DFT (PBE) run on SrAl2ZrO6 (Imm2) finished: largest Al–ligand distance in the first coordination shell = 2.066 Å
DFT (PBE) run on AlInN₂ (P3m1) finished: average volume per atom = 13.3 Å3/atom
MACE-MPA-0 (machine-learned potential) run on CdHg₂STe₂ (P3m1) finished: elastic stiffness c44 = 11.62 GPa, Poisson's ratio νH in the Hill approximation = 0.335, speed of sound (longitudinal, polycrystalline) = 2.854 km s⁻¹, transverse elastic wave velocity in the polycrystal = 1.421 km s⁻¹, elastic Debye temperature θD = 147.0 K
DFT-LDA run on LiNbO₃ (C2/m), +1% [010] uniaxial strain, lateral dimensions fixed (remark: doubtful) finished: conduction-band effective mass = 3.21 m_e
DFT (PBEsol) run on Mg₄O₇Zn₃ (R3m), (0001) biaxial strain, ε = +1% finished: relative change in the (0001) interplanar spacing = -0.584 %
DFT (PBE) run on Hf3Zr2TiN6 (Cm), +1% uniaxial strain along [100], other dimensions held finished: mean nearest-neighbour (NN) spacing = 2.232 Å, d_min(Ti–first shell) = 2.201 Å, largest Ti–ligand distance in the first coordination shell = 2.324 Å
MACE-MPA-0+D3(BJ) (machine-learned potential) run on HfPtS2Se2 (P2/m) finished: formation energy = -0.85 eV atom⁻¹
PET-OMAD-S (machine-learned potential) run on Al₇Si (P4/mmm) finished: compression modulus = 78 GPa
MEAM (force field) run on NiTi (P2₁/m), (010) biaxial strain, ε = -3% (remark: doubtful: it relaxed to a cell whose proportions differ from the given one's by over 8%) finished: average volume per atom = 13.6 Å3/atom; vs experiment: unstrained NiTi (P21/m): volume 13.64 Å³/atom (diffraction)
r2SCAN meta-GGA run on InLa₆Mg (P4/mmm), in the MgLa₆Al lattice finished: electronic density of states near the Fermi level (within about 0.2 eV) = 1.249 states/eV per atom
PET-MAD-S 1.6 (machine-learned potential) run on CdHg₂MgTe₄ (Pmm2) finished: polycrystalline shear modulus in the Voigt-Reuss-Hill approximation = 10.99 GPa, VRH-averaged elastic modulus E = 30.11 GPa, Poisson's ratio νH in the Hill approximation = 0.370, speed of sound (longitudinal, polycrystalline) = 2.924 km s⁻¹, transverse elastic wave velocity in the polycrystal = 1.329 km s⁻¹, elastic Debye temperature θD = 136.4 K
DFT (PBEsol) run on CoNiSi₂ (P2₁), in the RuNiSi₂ lattice finished: electronic density of states near the Fermi level (within about 0.2 eV) = 0.464 states/eV per atom
DFT (PBE) run on HfZr2SnO8 (P-4m2) finished: calculated Eg = 2.63 eV
DFT-LDA run on CGeSi₂ (P4̄m2), (001) biaxial strain, ε = -2% finished: average volume per atom = 14.3 Å3/atom
DFT (PBEsol) run on Ga₂Sr (P6/mmm) (remark: without LO-TO splitting) finished: highest phonon wavenumber at q = 0 (without LO–TO splitting) = 226 cm^-1
DFT (PBE) run on Zr3Mn2Ni6 (Pmmn) finished: average volume per atom = 14.1 Å3/atom
PBE+D3(BJ) run on HfSSe (P3m1) finished: compression modulus = 38 GPa
DFT-LDA run on Ge₃Si₆Sn₇ (Pm), (010) biaxial strain, ε = +3% finished: electronic density of states near the Fermi level (within about 0.4 eV) = 0.188 states/eV per atom
MACE-MPA-0 (machine-learned potential) run on SiGe (P-6m2), -1.5% biaxial strain in the (10-10) plane finished: lowest zone-center optical phonon frequency (negative if imaginary) = 91.41 cm^-1
DFT (PBEsol) run on AlMo (Cmmm), uniaxial [100] strain of +1.5% finished: lowest zone-center optical phonon frequency (negative if imaginary) = 90.92 cm^-1
optB88-vdW run on HfNb₃O₈ (Pmmm) finished: electronic density of states near the Fermi level (within about 0.4 eV) = 0.454 states/eV per atom
PET-OMat-S (machine-learned potential) run on cubic perovskite BaO₃Zr, pressure: 12 GPa finished: average volume per atom = 14.2 Å3/atom; vs experiment: BaO3Zr (Pm-3m) at ambient pressure: volume 14.73 Å³/atom (diffraction)
DFT (PBEsol) run on BaO₆PbZr₂ (P4/mmm) finished: average volume per atom = 14.5 Å3/atom
r2SCAN meta-GGA run on BiCa₆N₂Si (Fm3̄m) finished: Poisson's ratio νH in the Hill approximation = 0.193, speed of sound (longitudinal, polycrystalline) = 5.767 km s⁻¹, transverse elastic wave velocity in the polycrystal = 3.557 km s⁻¹, elastic Debye temperature θD = 413.4 K